r²SCAN0 predicts that marcasite-type RuSb2 (space group Pnnm) has a volume per atom of 20.9 Å^3/atom. Experiment gives it a volume of 21.05 Å³/atom (diffraction).
optB86b-vdW gives PrAlO3 (space group R-3c) a volume per atom of 10.8 Å^3/atom. Experimentally, it has a volume of 10.78 Å³/atom (diffraction).